compound	symmetry	case	functional	remark	result	observed
scheelite-type barium molybdate	I4₁/a	-	vdW-DF3-opt2	-	K0 64 GPa	bulk modulus 56 GPa (scheelite, high-pressure synchrotron powder X-ray diffraction)
inyoite (CaB₃O₃(OH)₅·4H₂O)	-	-	DFT (r2SCAN)	-	single-crystal elastic constant C33 51.3 GPa; single-crystal elastic constant C44 19.8 GPa; single-crystal elastic constant C66 13.6 GPa	-
InBr	Cmcm	on the r2SCAN+rVV10 structure	r2SCAN+rVV10 with independent particles and G0W0's gap	-	high-frequency dielectric constant 6.66	electronic permittivity 6.5
tetragonal Ba₄Ga₄SnSe₁₂	P4̄2₁c	lattice parameters and atomic positions from r2SCAN+rVV10	CAM-B3LYP	-	calculated band-gap energy 5.00 eV	band gap 2.16 eV (tetragonal)
cubic SiI₄ (silicon tetraiodide)	Pa3̄	-	PET-OMat (a learned potential that was trained on PBE), at its own relaxed structure and not DFT's	-	V/N 56.9 Å^3/atom	volume 42.98 Å³/atom (diffraction)
cubic perovskite thallium manganese chloride	Pm3̄m	-	r2SCAN0	-	calculated band-gap energy 6.08 eV	-
monoclinic Bi₂Hg₃S₂Cl₈	C2/m	-	PBE0	-	a-axis lattice constant 13.121 Å; lattice parameter b 7.548 Å; unit-cell parameter c 9.466 Å; β 116.69 degrees	a = 12.938, b = 7.383, c = 9.261 Å (on the paper's own axes)
orthorhombic ordered GaSn₀.₅Ge₀.₅S₃	Fdd2	-	BEEF-vdW	-	V/N 25.6 Å^3/atom	volume 23.79 Å³/atom (298 K, diffraction)
spinel tin nitride	Fd3̄m	-	DFT (LDA)	-	G (polycrystalline average) 104 GPa; tensile modulus (isotropic) 264 GPa; isotropic transverse contraction ratio 0.268; single-crystal elastic constant C11 282 GPa; single-crystal elastic constant C12 143 GPa; single-crystal elastic constant C13 143 GPa	shear modulus 64 GPa (γ, spinel, nanoindentation)
IrSi3	P63mc	-	PBE+D3	-	magnetic moment per atom 0.00 μB per atom	-
monoclinic NaAsS₂	P2₁/c	-	HSE06+D3	-	calculated direct gap Eg^dir 2.26 eV	band gap 2.23 eV
monoclinic Tl₂Hg₃Se₄	C2/c	-	B3LYP	it relaxed far from the starting structure	formation energy per atom -0.31 eV atom⁻¹	-
Na3Si17	Fd-3m	-	hybrid DFT (HSE06)	-	a-axis lattice constant 14.701 Å	a = 14.717 Å (single crystal, X-ray diffraction from)
orthorhombic BaMnF₄ (barium manganese fluoride)	Cmc2₁	-	LAK	-	single-crystal elastic constant C33 72.4 GPa; single-crystal elastic constant C44 22.0 GPa; single-crystal elastic constant C66 24.3 GPa	-
tetragonal Cd₃As₂ (cadmium arsenide)	I4₁/acd	-	DFT (r2SCAN)	-	a-axis lattice constant 12.722 Å; unit-cell parameter c 25.621 Å	a = 12.67, c = 25.48 Å (α, body-centered tetragonal, single crystal, X-ray Weissenberg photographs)
defect chalcopyrite HgIn₂Te₄	I4̄	lattice parameters and atomic positions from r2SCAN+rVV10	HSE06 with spin-orbit coupling	-	calculated band-gap energy 0.99 eV	band gap 0.86 eV (defect chalcopyrite (uncertain), 298 K)
wurtzite GaN	P63mc	on the r2SCAN structure	r2SCAN with independent particles and r2SCAN's gap, at 589 nm	-	optical refractive index 2.45; linear birefringence 0.0359	refractive index 2.3 (wurtzite, 300 K)
MgFe2O4	Imma	-	PET-OMat, harmonic, on a structure that the potential relaxed and DFT didn't	without LO-TO splitting	ω_max(Γ) 681 1/cm	-
CdCl2-type nickel(II) chloride	R3̄m	-	LAK	-	magnetic moment per atom 0.67 μB per atom	-
B2 YRh	Pm-3m	-	PBE0	-	V/N 19.8 Å^3/atom	volume 19.77 Å³/atom (diffraction)
LiYbW2O8	P2/c	-	HSEsol	-	a-axis lattice constant 4.923 Å; lattice parameter b 5.817 Å; unit-cell parameter c 10.774 Å; β 114.64 degrees	-
tetragonal CsPb₂Br₅	-	-	HSEsol	-	single-crystal elastic constant C33 14.5 GPa; single-crystal elastic constant C44 8.7 GPa; single-crystal elastic constant C66 16.8 GPa	-
cubic KTaO₃ (KTO)	Pm3̄m	-	r2SCANh	-	a-axis lattice constant 3.981 Å	a = 3.99 Å (perovskite, cubic perovskite cell)
inverse spinel nickel ferrite	Imma	-	vdW-DF2	-	K0 156 GPa	NiFe2O4 (spinel, Fd-3m): bulk modulus 182 GPa